When tetragonal MgAg₂SnSe₄ [I4̄2m] is calculated with r²SCAN, the ΔEf is -0.58 eV per atom.
When rhombohedral Ga₄Al₂BP₇ [R3m] is calculated with PBEsol (remark: without LO-TO splitting), the highest phonon wavenumber at q = 0 (without LO–TO splitting) is 717 cm-1.
When beta-ZrMo₂O₈ is calculated with PBEsol, the mean atomic volume is 12.9 Å³/atom. In the lab, it shows a volume of 13.00 Å³/atom (diffraction).
When cubic Ca₂FeWO₆ [Fm3̄m] is calculated with HSE06 (remark: doubtful: the run may have ended in a false, metastable or unconverged electronic or spin state), the total magnetic moment per atom is 0.00 μB/atom.
When AgCd2InSe4 [I-42m] is calculated with PBEsol, the compression modulus is 53 GPa.
When SrAl2C2 [P-3m1] (+1% biaxial strain in the (0001) plane) is calculated with HSE06, the calculated energy band gap is 1.15 eV.
When tetragonal NaCdPO₄ [I4̄] (-1.5% biaxial strain in the (100) plane) is calculated with PBEsol, the mean atomic volume is 15.2 Å³/atom. Experiment gives unstrained NaCdPO4 (Pna21) a volume of 12.71 Å³/atom (diffraction).
When rhombohedral Ga₃BP₄ [R3m] (-2% uniaxial strain along [0001]) is calculated with rVV10, the mean atomic volume is 18.5 Å³/atom.